Simulation summary

Calculations on a Li2La3Rh7(0001) slab in R-3m (another cut of the same face) with r²SCAN (remark: perhaps lowered by a distortion) yield a surface energy of 1.2 J/m².

Calculations on TlPbErO3 in Pnma with r²SCAN yield an energy of formation of -2.2 eV per atom.

Calculations on an AlB2-type thorium disilicide(10-10) slab with r2SCAN+rVV10 yield a surface energy of 1.2 J/m².

With r2SCAN+rVV10, we obtain for Pt3Ga7 in Im-3m a density of 10.59 g/cm³, a cohesive energy of 4.51 eV/atom and a states at Fermi level of 0.23 per eV per atom.

Calculations on SnSi4O(AsO4)6 in R-3 with r²SCAN yield a net moment of 0.0 μB per atom.

Calculations on monoclinic disodium carbonate with r²SCAN yield a density of 2.61 g/cm³, an energy above competing phases of -234 meV/atom and a cohesive energy of 4.92 eV/atom. Experimentally, it has a density of 2.53 g/cm³ (293 to 298 K) and a cohesive energy of 2809.5 kJ/mol (enthalpy of atomisation at 298.15 K).

Calculations on Ni7Pb4As6 in R-3m with r²SCAN yield a volume of 18 Å³ per atom.

Calculations on Ac3Sn in Pm-3m with PBE yield an energy of formation of -0.3 eV per atom.

Calculations on MoS2 doped to 10^20.5 cm⁻³ with tantalum and grown at 1100 °C with the anion chemical potential a fraction 0.9 of the way from the anion-poor to the anion-rich limit with our DFT code (r2SCAN) (remark: an upper limit) yield a log10 of the compensating charge per cm³ of 12.

With r2SCAN+rVV10, we obtain for a RbKLiP(0001) slab in P-3m1 a semilocal ionisation energy of 1.50 eV and a semilocal electron affinity of 0.58 eV.

With our DFT code (PBE), we obtain for Ag3Pd on the Ag(111) substrate at a temperature of 150 °C and a pressure of 100 Pa a lowest exchange energy with the second layer of -0.27 eV, a barrier of O + H of 0.77 eV, a barrier of OH + H of 0.52 eV and a log10 of the cleaning time in seconds of -1.01.

With r²SCAN, we obtain for caesium hydroxide in Pnma an energy of formation of -1.4 eV per atom. As measured, CsOH (Cmcm) has a formation enthalpy of -100.2 kcal/mol, or -1.448 eV/atom (298 K).

Calculations on CaTm2HfS6 in R3 with r²SCAN yield a mean surface energy of the equilibrium shape of 0.62 J/m², a share of the equilibrium shape on its main form of face of 62 %, a flatness of the equilibrium shape of 1.36, an elongation of the equilibrium shape of 1, a sphericity of the equilibrium shape of 0.87 and a formation energy of a 5 nm particle of -2.066 eV per atom.

With our DFT code (PBEsol), we obtain for MoSe2: monolayer MoSe2 with 3 O and 1 H added, and 1 Se removed, structure e34bfa an energy from the start of -3.96 eV.

With RPBE, we obtain for an YNi2P2(112) slab in P4/nmm an adsorption energy of C by RPBE of 3.10 eV.

With our DFT code (PBEsol), we obtain for Si: silicon with 2 Al and 1 P added, and 4 Si removed, in charge state −2, structure df11d9 an energy from the start of -0.13 eV.

With RPBE, we obtain for a MgCo2Ge2(001) slab in I4/mmm an adsorption energy of C by RPBE of 2.59 eV.

With r²SCAN, we obtain for samarium trifluoride in Pnma a volume of 13 Å³ per atom. Experiment gives SmF3 (Pnma) a volume of 13.00 Å³/atom (diffraction).

With r2SCAN+rVV10, we obtain for Ba3NiRh in P-6m2 a density of 4.96 g/cm³, a cohesive energy of 3.59 eV/atom and a states at Fermi level of 0.32 per eV per atom.

Calculations on the (10-17) surface of SrYTe2 in R-3m with PBE yield a work function of 3.0 eV.

Calculations on LaPtGe in I41md with PBE yield an energy of formation of -1.1 eV per atom.

Calculations on Ba3Pd2Ag2 in Immm with r²SCAN yield an energy of formation of -0.4 eV per atom.

With VASP (PBE) and PyCCE, we obtain for the NV⁻ center in diamond with 0.8% ¹³C under (+2, +2, +2)% strain a contact coupling a of ¹³C at C1 of 86.9 MHz, a nuclear memories per centre of 0.236 and a Ramsey time T2* of 3.15 µs.

With r²SCAN, we obtain for KSnF3 in Pnma an energy of formation of -2.7 eV per atom.

With r²SCAN, we obtain for LaCuZnAs2 in P3m1 a bulk modulus of 80 GPa.

With PBE, we obtain for Lu4YON4 in I4/m a density of 10.51 g/cm³, a cohesive energy of 6.53 eV/atom and a states at Fermi level of 0.14 per eV per atom.

Calculations on SiCl4 (temp. 450°C) with B3LYP-D3(BJ) energies with OrbMol vibrations in transition-state theory yield a log10 of the selectivity for oxide of -2.74.

Calculations on Na2CaMg in P4mm with r²SCAN yield a density of 1.33 g/cm³, an energy above competing phases of 38 meV/atom, a cohesive energy of 1.50 eV/atom and a states at Fermi level of 0.61 per eV per atom.

With r²SCAN, we obtain for orthorhombic lanthanum indium oxide in Pnma a density of 7.12 g/cm³, an energy above competing phases of -31 meV/atom and a cohesive energy of 5.77 eV/atom.

Calculations on Ba2LaNbO6 in R-3 with r²SCAN yield a density of 6.18 g/cm³, an energy above competing phases of -16 meV/atom and a cohesive energy of 6.43 eV/atom.

Calculations on TlBi(AsO4)2 in I-4 with HSE06 yield a computed least direct gap of 3.35 eV.

Calculations on a fcc metallic silver(331) slab with r²SCAN yield a work function of 4.1 eV. Experiment gives Ag (Fm-3m) a work function of 4.7 eV (clean surface).